1. Sc$_{2}$CuAgO$_{4}$ (space group P$\bar{6}$m2): HSE06 elastic stiffness c33 362.8 GPa, elastic stiffness c44 15.63 GPa, polycrystalline Poisson's ratio ν (Hill average) 0.355
2. AgAs$_{2}$BiSe$_{6}$, ultrathin sheet, in the AgP$_{2}$BiSe$_{6}$ lattice: AM05 harmonic average of the effective mass of holes over crystal directions 0.252 mₑ
3. Cr2Ni2C (space group R-3m): MACE-MPA-0 (machine-learned potential) elastic stiffness c44 72.91 GPa, polycrystalline Poisson's ratio ν (Hill average) 0.338, longitudinal sound velocity v$_{l}$ (polycrystalline) 5.933 km/s, isotropic aggregate V$_{S}$ 2.933 km/s, Debye temperature derived from elastic moduli 450.1 K
4. GaAl$_{3}$As$_{2}$P$_{2}$ (space group Pm), uniaxial strain ∥ [010]: -1.5%: GFN1-xTB (tight binding) average volume per atom 21.6 Å³ per atom
5. CrFe3 (space group R-3m): BLYP (remark: doubtful) magnetic moment 1.47 μB/atom
6. Ag$_{2}$HgSiSTe$_{3}$ (space group Cm): r²SCAN isotropic aggregate V$_{S}$ 1.423 km/s, Debye temperature derived from elastic moduli 154.0 K
7. Hf$_{2}$ZrVN$_{4}$ (space group Pmmm): PBEsol (remark: without LO-TO splitting) maximum zone-center phonon frequency (no LO-TO splitting) 587 cm^-1
8. cyanogen (C$_{2}$N$_{2}$) (space group Pbca), (001) biaxial strain, ε = -1%: r²SCAN+D3(BJ) calculated electronic band gap 4.85 eV
9. Au$_{6}$InSb (space group I4/mmm): PBEsol DOS within ~0.2 eV of E$_{F}$ 0.299 states/eV per atom, VRH shear modulus G 24.50 GPa, isotropic Young's modulus in the Voigt–Reuss–Hill (VRH) scheme 69.13 GPa, elastic stiffness c11 172.6 GPa, elastic stiffness c12 76.91 GPa, elastic stiffness c13 119.4 GPa
10. chalcopyrite silver gallium telluride: LDA average volume per atom 29.4 Å³ per atom; vs experiment: volume 29.51 Å³/atom (diffraction)
11. Nb$_{4}$Mo$_{3}$Ir$_{2}$ (space group P$\bar{3}$m1): PET-OMat-S (machine-learned potential) K$_{0}$ 229 GPa
12. La$_{2}$RhIn$_{4}$Si$_{2}$ (space group I4/mmm): rMS-RPBEl DOS within ~0.2 eV of E$_{F}$ 0.425 states/eV per atom
13. MgMnSi (space group P4/nmm), +2.4% uniaxial strain along [001]: PET-OMat-S (machine-learned potential) elastic strain energy 3.605 meV atom⁻¹, applied uniaxial stress (σ > 0 for tension) 3.071 GPa
14. Lu$_{2}$NBi (space group P4/nmm), under 4 GPa: r²SCAN average volume per atom 20.8 Å³ per atom
15. Hg$_{2}$Cd$_{4}$S$_{3}$Se$_{3}$ (space group P3m1), (0001) biaxial strain, ε = +0.8%: PBEsol average volume per atom 27.0 Å³ per atom
16. C$_{6}$H$_{2}$Ga$_{2}$Cl$_{2}$O$_{4}$ (space group P$\bar{1}$): r²SCAN (remark: doubtful: it includes the strain energy of another functional's geometry) formation energy per atom -0.73 eV/atom